First-principles data

V<sub>4</sub>Co<sub>4</sub>N in Imm2, orthorhombic, -2% uniaxial strain along [010] by GGA-PBEsol -> atomic volume 10.7 Å³/atom
ordered GaP<sub>0.5</sub>As<sub>0.5</sub> in Pmn2<sub>1</sub>, orthorhombic, +2% biaxial strain in the (001) plane by LDA+SOC -> m<sub>h</sub>* (harmonic average over directions) 0.101 m₀
InGaAl2O6 in R3, -1.2% biaxial strain in the (0001) plane by MACE-MPA-0 (machine-learned potential) -> ΔE vs. the undeformed cell 3.914 meV atom⁻¹, average in-plane normal stress (+ tensile, − compressive) -5.359 GPa
Li<sub>2</sub>SnMoO<sub>6</sub> in R-3, rhombohedral, -1.5% biaxial strain in the (0001) plane by HSE06 -> computed smallest valence-to-conduction band gap at the same k-point 4.115 eV
Eu<sub>3</sub>In<sub>2</sub>O<sub>5</sub>F<sub>2</sub> in I4/mmm, tetragonal by SevenNet-l3i5 (machine-learned potential) -> heat of formation -2.44 eV atom⁻¹
ordered Hf<sub>0.5</sub>Ti<sub>0.5</sub>RuO<sub>4</sub> in P4mm, tetragonal by SevenNet-l3i5 (machine-learned potential) -> heat of formation -1.90 eV atom⁻¹
1T-FeCl2 in P-3m1, started as C2/m by rev-vdW-DF2 -> magnetic moment per atom 1.33 μB per atom [lab value: FeCl2 (R-3m): saturation moment per atom 1.467 μB (single crystal, in a saturating field, 4.2 K, saturation magnetisation above the metamagnetic transition)]
GaAlInP<sub>3</sub> in P1, triclinic by GGA-PBEsol -> theoretical density 3.853 g/cm3, average nearest-neighbor distance ⟨d<sub>NN</sub>⟩ 2.385 Å, unit-cell parameter a 7.912 Å, unit-cell edge length b 7.912 Å, cell parameter along the c axis 9.671 Å
Sr<sub>3</sub>V<sub>2</sub>O<sub>7</sub> in I4/mmm, tetragonal, on the lattice of Sr3Hf2O7 by GGA-PBE -> average nearest-neighbor distance ⟨d<sub>NN</sub>⟩ 2.169 Å, mean distance d<sub>avg</sub> of the 6 nearest atoms from the V site 2.020 Å
VSiCSn in P3m1 by rev-vdW-DF2 -> atomic volume 17.8 Å³/atom
KLaTi<sub>2</sub>O<sub>6</sub> in P4/mmm, tetragonal, -2.4% biaxial strain in the (001) plane by GGA-PBEsol (remark: without LO-TO splitting) -> highest optical phonon frequency at Γ 709 cm⁻¹
Na<sub>3</sub>SbSe<sub>4</sub> (sodium selenoantimonate) in I-43m, cubic, on the lattice of Na3SbS4 by r²SCAN -> computed band-gap energy 1.24 eV